With PBEsol, we obtain for C2PbSi [#156] (remark: without LO-TO splitting) a highest-frequency Γ mode without LO–TO splitting of 835 cm-1. With PBEsol, we obtain for Al3O6Y [#146] (+2.4% uniaxial strain along [0001], other dimensions held) a calculated lowest direct bandgap of 5.056 eV. With PBEsol, we obtain for HfO4Si [#65] a mean atomic volume of 10 A^3/atom. In experiments on HfO4Si (I41/amd), the volume is 10.73 Å³/atom (diffraction). With PBE, we obtain for CoNiGeSi [P21] (-2% biaxial strain in the (001) plane) a density of states within about 0.2 eV of the Fermi energy of 0.423 states/eV per atom. With PBE, we obtain for GeSiO4 [Cmmm] (+1.6% uniaxial strain along [100]) a harmonic mean of the directional hole effective masses of 1.317 m_0. With PBE+D3, we obtain for C4PbSi3 [#38] (Imm2 order) (remark: doubtful: it includes the strain energy of another functional's geometry) an energy per atom referenced to the Amm2 atomic arrangement of -0.005 meV/atom. With PBE+D3(BJ), we obtain for KLiH2S2 [P-4m2] (remark: doubtful) a harmonic mean of the directional hole effective masses of 1.141 m_0. With PBE+D3(BJ), we obtain for W2Ti2S7Se [Pm] a mean atomic volume of 18 A^3/atom. Calculations on S2ScTl [#194] (-1% biaxial strain in the (10-10) plane) with r2SCAN yield a mean atomic volume of 23 A^3/atom. With WC, we obtain for O8Si3Zr [#143] (at 1.5 GPa) an electron effective mass m* of 2.43 m_0. With PET-OMAD-S (machine-learned potential), we obtain for CHfN2Zr2 [#156] a bulk modulus K of 233 GPa. Calculations on Ru4GeSi [P-6m2] with PBEsol yield a density of states within about 0.2 eV of the Fermi energy of 1.355 states/eV per atom, a spin polarization near the Fermi level of -16.42 % and a largest on-site spin moment of 0.349 μB.